When rhombohedral manganese cobalt silicide (MnCo3Si4) (R3, #146) is calculated with DFT-r2SCAN, the net magnetic moment is 0.25 μB per atom.

When orthorhombic barium metaniobate (BaNb2O6) (C2221, #20) is calculated with Boltzmann equation in r2SCAN, the share of the lattice thermal conductivity that is tunnelling between modes at 300 K by the Boltzmann equation in r2SCAN is 34.49 %, the ratio of the best direction's lattice thermal conductivity to the worst's at 300 K by the Boltzmann equation in r2SCAN is 1.27, the lattice thermal conductivity in r2SCAN at 300 K in the worst direction is 1.77 W/(m K), the mean width of the phonons, as a share of their frequency, at 300 K by the Boltzmann equation in r2SCAN is 3.77 % and the mean lattice thermal conductivity at 300 K by the Boltzmann equation in r2SCAN is 1.95 W/(m K).

We ran a photodiode's simulation (drift-diffusion, with HSE06's gap and AMSET on r2SCAN's bands) on monoclinic Ge1 Na2 O4 Zn1 (Pc, #7) and found that its bandwidth-efficiency product is 0.00 GHz.

We ran Boltzmann equation in PBEsol on tetragonal lithium cyanamide (Li2CN2) (I4/mmm, #139) (temperature: 300, grain: 20) and found that its mean lattice thermal conductivity at 300 K by the Boltzmann equation in PBEsol is 13.94 W/(m K), its lattice thermal conductivity in its worst direction at 300 K by the Boltzmann equation in PBEsol is 13.01 W/(m K), its ratio of the best direction's lattice thermal conductivity to the worst's at 300 K by the Boltzmann equation in PBEsol is 1.11, its mean width of the phonons, as a share of their frequency, at 300 K by the Boltzmann equation in PBEsol is 1.86 %, its share of the lattice thermal conductivity that is tunnelling between modes at 300 K by the Boltzmann equation in PBEsol is 1.82 % and its mean lattice thermal conductivity in grains of 20 nm at 300 K by the Boltzmann equation in PBEsol is 6.54 W/(m K).

We ran r2SCAN+U on tetragonal zinc vanadium oxide (ZnV2O4) (I41/a, #88) and found that its volume is 10.6 Å³ per atom. In experiments on ZnV2O4 (Fd-3m), the volume is 10.62 Å³/atom (diffraction).

We ran GLLB-SC on orthorhombic barium nitridoborate (Ba3B2N4) (P212121, #19) and found that its calculated band gap in GLLB-SC is 4.98 eV.

When liberite (lithium beryllium silicate) is calculated with HSE06, without spin-orbit coupling, the calculated band gap in the photodiode is 8.04 eV.

When tetragonal Li2CuSn2 intermetallic (I41/amd, #141) is calculated with r2SCAN+rVV10, from the Fermi surface, the mean plasma frequency is 5.16 eV.

We ran DFT-r2SCAN on monoclinic barium tellurate (BaTeO4) (P21/c, #14) and found that its calculated least direct gap is 3.13 eV.

We ran Meep, on r2SCAN with the gap of HSE06 on olivine-type Mg2SiSe4 and found that its wire-grid extinction ratio at 193 nm is 32.9 dB and its wire-grid transmittance at 193 nm is 24 %.

When NaAgGa2O4 (I-4) is calculated with r2SCANh (remark: without LO-TO splitting), the highest zone-center phonon frequency is 759 cm⁻¹.

We ran r2SCAN+rVV10 on a tetragonal Ag2 Cu1 Sb1 Te4(110) slab (I-42m, #121) and found that its surface energy is 0.36 J/m².

When Ag2Ga2TeSe3 (C2) is calculated with DFT-r2SCAN, the volume is 26.3 Å³ per atom.

When orthorhombic mercury zinc selenide (HgZn2Se3) (Imm2, #44) (temperature: 300, bands: hse06, carriers: holes, doping: 19) is calculated with r2SCAN's bands fitted to HSE06's (with spin-orbit coupling), the band gap of the bands used, in HSE06 with spin-orbit coupling is 1.22 eV.

When orthorhombic copper nickel oxide (Cu2NiO3) (Pmmn, #59) (temperature: 300, grain: 1) is calculated with Boltzmann equation in r2SCAN+U (remark: without scattering by spins), the mean lattice thermal conductivity at 300 K by the Boltzmann equation in r2SCAN+U is 20.42 W/(m K), the lattice thermal conductivity in its worst direction at 300 K by the Boltzmann equation in r2SCAN+U is 15.62 W/(m K), the ratio of the best direction's lattice thermal conductivity to the worst's at 300 K by the Boltzmann equation in r2SCAN+U is 1.63 and the mean lattice thermal conductivity in grains of 1 nm at 300 K by the Boltzmann equation in r2SCAN+U is 1.59 W/(m K).

We ran r2SCAN's bands fitted to HSE06's (with spin-orbit coupling) on orthorhombic lanthanum gallium oxide (La3GaO6) (Cmc21, #36) (temperature: 300, bands: hse06, doping: 19) and found that its band gap of the bands used, in HSE06 with spin-orbit coupling, negative for an overlap is 5.47 eV.

When tetragonal Cu1 Ga1 O6 Te1 (P42nm, #102) (temperature: 300) is calculated with r2SCAN+U (remark: without scattering by spins), the lattice thermal conductivity in its best direction at 300 K by the Boltzmann equation in r2SCAN+U is 28.13 W/(m K), the mean lattice thermal conductivity with one isotope of each element at 300 K by the Boltzmann equation in r2SCAN+U is 24.35 W/(m K), the lattice thermal conductivity along a at 300 K by the Boltzmann equation in r2SCAN+U is 21.47 W/(m K), the lattice thermal conductivity along b at 300 K by the Boltzmann equation in r2SCAN+U is 21.47 W/(m K) and the lattice thermal conductivity along c at 300 K by the Boltzmann equation in r2SCAN+U is 28.13 W/(m K).

We ran DFT-r2SCAN on a (010) slab of orthorhombic RuBe4 intermetallic (Cmcm, #63) and found that its surface energy is 2.23 J/m².

We ran DFT-r2SCAN on a (111) slab of platinum (Pt) and found that its work function is 5.75 eV. Experiment gives the (111) surface of Pt (Fm-3m) a work function of 5.7 eV ((111) face, experimental).

We ran fully quasi-harmonic phonons in HSE06 (with r2SCAN's k-mesh correction) on zircon-type NbBO4 and found that its mean linear thermal expansion at 300 K in the full quasi-harmonic approximation by HSE06 is 3.2 10⁻⁶/K.

When trigonal magnesium orthostannate (Mg2SnO4) (P-3m1, #164) is calculated with DFT-HSE06, the calculated band gap is 3.72 eV.

When trigonal indium(I) sulfide (In2S) (P-3m1, #164) is calculated with phonons alone in r2SCAN, at 300 K, the mean free path of electrons at 300 K in r2SCAN is 4.0 nm.

We ran DFT-r2SCAN on Mg14AgIn (P4/mmm) and found that its volume is 21.7 Å³ per atom.

When a (60-1) slab of monoclinic copper zirconium telluride (Cu2ZrTe3) (C2/m, #12) is calculated with r2SCAN+rVV10, the surface energy is 0.42 J/m².